First-principles data

CeRu4Sb12 (Im-3) by PBE+D3 -> lattice constant a 9.261 Å; vs measured: a = 9.266 Å (filled skutterudite)
H4B2O4 (P21/c) by B3LYP (remark: it relaxed far from the starting structure) -> computed band gap 7.0 eV
Ba3V4O13 (C2/c) by revPBE (remark: it relaxed far from the starting structure) -> volume 18 Å³ per atom; vs measured: volume 16.68 Å³/atom (diffraction)
BaCuTeF (P4/nmm) by B3LYP -> lattice constant a 4.498 Å, lattice constant c 9.714 Å; vs measured: a = 4.43, c = 9.371 Å (cell quoted from ICSD entry 245624)
sapphire (aluminum(III) oxide), r²SCAN-relaxed geometry by HSE06 hybrid DFT -> computed band gap 8.1 eV; vs measured: band gap 8.8 eV
L12 trinickel silicide by DFT (PBE) -> isotropic shear modulus 104 GPa, isotropic Young's modulus 268 GPa, isotropic Poisson's ratio 0.292, elastic constant C11 311 GPa, elastic constant C12 166 GPa, elastic constant C13 166 GPa; vs measured: Young's modulus 139.3 GPa
roquesite (copper indium disulfide) by r2SCAN+D4 -> lattice constant a 5.498 Å, lattice constant c 11.098 Å; vs measured: a = 5.52 Å (chalcopyrite, 300 K)
Ba4Ge3S9Cl2 (P63) by BEEF-vdW -> lattice constant a 10.049 Å, lattice constant c 12.272 Å; vs measured: a = 9.82, c = 12.054 Å (hexagonal)
Cs2AgBiCl6 double perovskite (Fm-3m) by optB88-vdW -> elastic constant C33 49.1 GPa, elastic constant C44 8.3 GPa, elastic constant C66 8.3 GPa; vs measured: C44 8.6 GPa (give or take 1, at 293 K, by Brillouin light scattering, on a single crystal)
hexagonal gallium monosulfide, at the r2SCAN+rVV10 geometry by HSE06 hybrid DFT -> computed least direct gap 2.76 eV; vs measured: smallest direct gap 2.79 eV (powder, diffuse reflectance)
V (Im-3m) by vdW-DF3-opt2 -> volume 13 Å³ per atom; vs measured: volume 13.85 Å³/atom (diffraction)
o-Fe7C3 (Pnma) by HSEsol -> formation energy 0.3 eV per atom